Computed values

Formula, Space group, System, Theory, Result, experiment
Ca2ClFeO3, -, "nanosheet, both in-plane lattice constants changed by +2%", PW91, largest local spin magnetic moment μ_spin 3.681 Bohr magnetons, -
NiCr2O4, Fd-3m, +4.5% biaxial strain in the (001) plane, MACE-MPA-0 (machine-learned potential), cell volume per atom 11 Å^3/atom, "unstrained NiCr2O4 (Fd-3m): volume 10.24 Å³/atom (302 K, diffraction)"
GaNNi3, Pm-3m, -, AM05, density of states N(E) averaged over approximately EF ± 0.2 eV 0.390 states/eV per atom, -
CTiV, P3m1, -, MACE-MPA-0 (machine-learned potential), incompressibility 201 GPa, -